Calculated properties

According to PBE, SnSiC2 (space group P-4m2) has a calculated E$_g$ of 1.14 eV. Measurements on unstrained Ga2PAs (alloy, F-43m) find a band gap of 2.0 eV (300 K). According to HSE06@PBE, CuPt-ordered Ga$_2$PAs (+0.75% biaxial strain parallel to (0001)) has a calculated E$_g$ of 1.39 eV.